First-principles data

1. zinc-blende ZnSe (F4̄3m), (110) slab, film thickness 10.0 Å: BLYP+D3(BJ) conduction band minimum below the vacuum level 3.63 eV [lab value: electron affinity = 4.12 eV ((110) face, photoemission ionisation energy minus band gap)]
2. SnTiW₂S₈ (C2/m): DFT-LDA (remark: doubtful: it includes the strain energy of another functional's geometry) ΔEf -0.80 eV atom⁻¹
3. GaAlNb₆ (Pm3̄): r2SCAN meta-GGA density of states N(E) averaged over approximately EF ± 0.4 eV 1.190 states/eV per atom, energy of mixing ΔE_mix (reference states: Nb₃Al and Nb₃Ga, both in space group Pm3̄n) -4.077 meV atom⁻¹
4. InGaSeTe (P3m1): r2SCAN meta-GGA (remark: doubtful: it includes the strain energy of another functional's geometry) ΔEf -0.52 eV atom⁻¹
5. MoNb (Cmmm): AM05 density of states N(E) averaged over approximately EF ± 0.2 eV 0.646 states/eV per atom, average electron speed at the Fermi level 7.413 10⁵ m/s
6. Ti₂NiMnO₆ (R3): DFT (PBE) a 5.094 angstrom, c lattice constant 14.07 angstrom
7. zinc-blende AlP (F-43m), (110) surface, 7.7 Å film: SCAN conduction band minimum below the vacuum level 4.35 eV
8. LaCeTe₆ (Amm2), ultrathin sheet, 1 ML: PBE+D3 highest spin magnetic moment among all atomic sites 0.564 Bohr magnetons